Calculated properties

When KSi$_{2}$P$_{3}$ (No. 15) is calculated with HISS, the computed HISS band gap is 2.00 eV and the offset of the lowest direct gap above the band gap calculated with HISS is 0.08 eV. When spinel Lu$_{2}$CdS$_{4}$ is calculated with HISS, the computed HISS band gap is 2.64 eV and the offset of the lowest direct gap above the band gap calculated with HISS is 0.00 eV. Experiment gives it a band gap of 2.5 eV (powder, 300 K, optical). When Cd$_{3}$ZnSe$_{4}$ (No. 121) is calculated with HISS, the computed HISS band gap is 2.08 eV and the offset of the lowest direct gap above the band gap calculated with HISS is 0.00 eV. We ran HISS on In$_{2}$(CN$_{2}$)$_{3}$ (No. 167) and found that its computed HISS band gap is 3.91 eV and its offset of the lowest direct gap above the band gap calculated with HISS is 0.00 eV. We ran HISS on CdZn$_{2}$Se$_{3}$ (No. 9) and found that its computed HISS band gap is 2.49 eV and its offset of the lowest direct gap above the band gap calculated with HISS is 0.00 eV.